Computed values

[DFT (PBEsol)] S-MgCuAl2(001) surface, 3.5 Å slab: average nearest-neighbour interatomic distance = 2.519 Å, distance between the top and bottom atomic planes of the slab = 2.610 Å, minimum atomic pair distance r_min = 2.481 Å
[CHGNet 0.3.0+D3(BJ) (machine-learned potential)] beta-germanium(IV) nitride(0001) surface, 6.2 Å slab: surface energy σ = 1.63 J/m2
[HSE06@PBE] Na2PS3(110) surface (C2/m), 16.7 Å slab: CBM depth below vacuum = 1.77 eV
[HSE06 hybrid DFT] BaSrTi2O6 (Fm-3m): calculated energy gap = 3.17 eV [measured: Ba0.5Sr0.5TiO3 (alloy, Pm-3m): optical gap 3.2 eV (film, spin-coated at 8000 rpm on Si(100), annealed 850 C, reflectance Tauc plot)]
[PBE0] TaSbNbVO10 (Pm): calculated energy gap = 3.38 eV
[DFT (PBEsol)] In4PAsSb2 (R3m), point defect V_{P}⁰, supercell of 32 atoms: calculated energy gap between occupied and unoccupied states = 0.000 eV
[DFT-LDA] CdZnTeSe (R3m): average volume per atom = 27.1 Å^3/atom
[SevenNet-0 (machine-learned potential)] MgZnO2 (Cm): average volume per atom = 12.3 Å^3/atom
[DFT (PBEsol)] Ni3Ge2(11-20) surface (P-6m2), 5.8 Å slab: calculated energy gap = 0.00 eV
[MACE-MPA-0+D3(BJ) (machine-learned potential)] rock-salt magnesium sulphide (Fm-3m): average volume per atom = 17.0 Å^3/atom [measured: volume 17.61 Å³/atom (diffraction)]
[DFT (PBE)] Ti8C5 (R-3m), point defect O_{i}⁰, supercell of 26 atoms: maximum displacement of a host atom from its unrelaxed position = 0.074 Å
[DFT (PBE)] Hf2NbZr3C3N3 (P31m): E_f = -1.14 eV/atom
[DFT (PBEsol)] TiO2 (Imma), N substituting for O (site 1 of 2), under +3% of biaxial strain in the (100) plane, 5% N: total spin moment ms of the cell = 1 μ_B, maximum site-projected spin moment = 0.505 μ_B
[DFT-LDA] BaCaTiRuO6 (Pmmm) (remark: doubtful: the cell and its end members may not have kept one structure): alloy formation enthalpy from the P4/mmm parent compounds Ba2TiRuO6 and Ca2TiRuO6 = 4.307 meV atom⁻¹
[r2SCAN meta-GGA] Sc2Al3InN6 (C2/m): electron effective mass m* = 0.60 m_e
[DFT (PBE)] SnGe (R-3m): DOS within ~0.4 eV of EF = 0.176 states/eV per atom